DFT results

crystal & symmetry & system & method & result & lab value \\
\hline
In2GaAlN4 & Amm2 & -0.5% uniaxial strain along [100] & HSE & theoretical minimum direct band gap 1.870 eV; optical transition energy (median) 8.093 eV; ΔE vs. the undeformed cell 0.257 meV per atom; σ$_{uniaxial}$ (tensile > 0) -1.131 GPa & - \\
MgBaF$_{4}$ & Cmcm & +3% uniaxial deformation along [010] & SCAN0 & theoretical minimum direct band gap 10.29 eV & unstrained MgBaF4 (Cmc21): optical gap = 9.5 eV (absorption onset from transmission and excitation spectra) \\